Task: estimate the DFT-PBE result for MgCd2ZnTe4 (Cm) (-0.5% uniaxial strain along [001]).
Answer: atomic volume 34 Å³/atom

Q: What does PET-MAD-S 1.6 (machine-learned potential) give for Zn2STe (P3m1) (P3m1 order with 25% unlike pairs)?
A: The atomic volume is 24 Å³/atom.

Q: What does DFT-PBEsol give for NbTiBa<sub>2</sub>Se<sub>6</sub> (P-3m1)?
A: The atomic volume is 25 Å³/atom.

Task: estimate the SevenNet-0 (machine-learned potential) result for KCrAs2O7 (C2) (-4.5% biaxial strain in the (001) plane) (remark: doubtful: the cells may differ in a second way, such as a distortion that only some of them made, so their differences needn't come from the stated change).
Answer: atomic volume 18 Å³/atom

Task: estimate the DFT-r2SCAN result for SnNiCoSi (P4mm) ((001) in-plane biaxial strain of -0.5%).
Answer: atomic volume 14 Å³/atom

Task: estimate the r2SCAN+rVV10 result for Si<sub>7</sub>C<sub>6</sub>Ge (R3m) (at a pressure of 1 GPa) (remark: doubtful: the k-mesh, or the interpolation on it, may be too coarse).
Answer: atomic volume 12 Å³/atom

Task: estimate the MACE-MPA-0 (machine-learned potential) result for NaCl-type SnSb (-1% axial strain in the [001] direction).
Answer: atomic volume 29 Å³/atom
Experimentally, unstrained SnSb (Fm-3m) has a volume of 28.79 Å³/atom (diffraction).

Task: estimate the rev-vdW-DF2 result for 2H-WTe<sub>2</sub> (P6<sub>3</sub>/mmc).
Answer: atomic volume 27 Å³/atom

Task: estimate the PBE+D3(BJ) result for NaCl-type InSe.
Answer: atomic volume 25 Å³/atom

Q: What does DFT-PBEsol give for Sc<sub>3</sub>C<sub>2</sub>F (P-3m1)?
A: The atomic volume is 13 Å³/atom.

Q: What does rigid-ion Morse (force field) give for GeSi3O8 (P-4m2)?
A: The atomic volume is 18 Å³/atom.

Task: estimate the MACE-MPA-0 (machine-learned potential) result for Nb<sub>5</sub>TaN<sub>6</sub> (Pmm2) (+2% axial strain in the [100] direction).
Answer: atomic volume 11 Å³/atom

Q: What does DFT-PBEsol give for MoTi<sub>3</sub>N<sub>2</sub> (Imm2)?
A: The atomic volume is 12 Å³/atom.

Q: What does MEAM (force field) give for TiN ((001) in-plane biaxial strain of -1.5%)?
A: The atomic volume is 9 Å³/atom.
Measurements on unstrained TiN (Fm-3m) find a volume of 9.51 Å³/atom (diffraction).

Task: estimate the PET-OMAD-S (machine-learned potential) result for In<sub>5</sub>AlAs<sub>6</sub> (Cm) (-1% axial strain in the [010] direction).
Answer: atomic volume 27 Å³/atom

Q: What does DFT-r2SCAN give for Ge6SiC5 (Cm) (at 4 GPa)?
A: The atomic volume is 13 Å³/atom.

Task: estimate the PET-MAD-S 1.6 (machine-learned potential) result for monoclinic HfO<sub>2</sub> (P2<sub>1</sub>/c) (at a pressure of 2.5 GPa).
Answer: atomic volume 11 Å³/atom
In experiments on HfO2 (P21/c) at ambient pressure, the volume is 11.53 Å³/atom (diffraction).

Q: What does DFT-PBE give for TaGaK<sub>4</sub>Cl<sub>12</sub> (R-3m)?
A: The atomic volume is 29 Å³/atom.

Task: estimate the AM05 result for Cd3PAs (Cmme).
Answer: atomic volume 25 Å³/atom

Task: estimate the PET-MAD-S 1.6 (machine-learned potential) result for orthorhombic TiBaO<sub>3</sub> ((001) in-plane biaxial strain of -1.2%).
Answer: atomic volume 13 Å³/atom
As measured, unstrained TiBaO3 (Amm2) has a volume of 12.87 Å³/atom (diffraction).

Task: estimate the SevenNet-0 (machine-learned potential) result for cubic WMnSrBaO₆ (F4̄3m).
Answer: atomic volume 14 Å³/atom

Task: estimate the DFT (LDA) result for LuZn3PAs2 (P-6m2) (-0.5% uniaxial strain along [0001]).
Answer: atomic volume 24 Å³/atom

Q: What does DFT-PBEsol give for Cd<sub>3</sub>SSe<sub>2</sub> (P3m1)?
A: The atomic volume is 27 Å³/atom.

Task: estimate the DFT-PBEsol result for AlInO<sub>3</sub> (R3m).
Answer: atomic volume 10 Å³/atom